{"formula": "orthorhombic In3GaSe4", "sg": "Cmmm, orthorhombic", "xc": "MACE-MPA-0 (machine-learned potential)", "volume per atom [Å^3/atom]": 25.4}
{"formula": "InGaP2", "sg": "P3m1", "case": "-1.6% biaxial strain in the (0001) plane", "experiment": "unstrained Ga0.5In0.5P (alloy, F-43m): band gap = 1.9 eV (298 K, direct, random alloy (disordered Ga/In))", "xc": "HSE06@PBE", "calculated direct band gap [eV]": 1.536}
{"formula": "monoclinic HfTaC2", "sg": "Cm, monoclinic", "xc": "r2SCAN+rVV10", "calculated band-gap energy [eV]": 0.00}
{"formula": "rhombohedral Sb2CoFeO6", "sg": "R3, rhombohedral", "xc": "PET-OMat-S (machine-learned potential)", "B_0 [GPa]": 78}
{"formula": "akimotoite (MgSiO3)", "sg": "R-3", "case": "-3% biaxial strain in the (0001) plane, other dimensions held", "experiment": "unstrained MgSiO3 (enstatite, Pbca): band gap = 8.8 eV (300 K, normal-incidence specular reflectance)", "xc": "HSE", "calculated direct band gap [eV]": 8.457}
{"formula": "hexagonal WMoSe4", "sg": "P-6m2, hexagonal", "case": "+3.6% shear, axes [1-100] and [11-20]", "experiment": "Mo0.5W0.5Se2 (monolayer, P63/mmc): optical gap = 1.57 eV (monolayer, 300 K, photoluminescence)", "xc": "GW (G₀W₀@PBEsol)", "calculated band-gap energy [eV]": 1.14}
{"formula": "rhombohedral Li2NbAsO6", "sg": "R3, rhombohedral", "xc": "PBE0@PBE", "calculated band-gap energy [eV]": 5.36}
{"formula": "cubic Rb2WCl6", "sg": "Fm-3m, cubic", "experiment": "a = 10.02 Å (synchrotron powder X-ray diffraction)", "xc": "GGA-PBE", "remark": "doubtful", "a [Å]": 10.19}
{"formula": "CsCl-type AuZn", "xc": "r²SCAN", "remark": "doubtful", "mean magnitude of the group velocity on the Fermi surface [10⁵ m/s]": 15.87}
{"formula": "hexagonal DyMn3CoC", "sg": "P6/mmm, hexagonal", "xc": "GGA-PBE", "a [Å]": 5.108, "cell parameter along the c axis [Å]": 6.844}
{"formula": "trigonal Al3PAs2", "sg": "P3m1, trigonal", "case": "(0001) plane strained biaxially by +0.5%", "xc": "GFN1-xTB (tight binding)", "strain energy per atom [meV per atom]": 0.472, "mean biaxial stress (tension positive) [GPa]": 0.687}
{"formula": "rhombohedral Cs2GeCl3I3", "sg": "R3m, rhombohedral", "xc": "GGA-PBEsol", "remark": "doubtful: the gap is so narrow that the bands may be inverted", "hole effective mass (harmonic mean over directions) [m_0]": 0.374}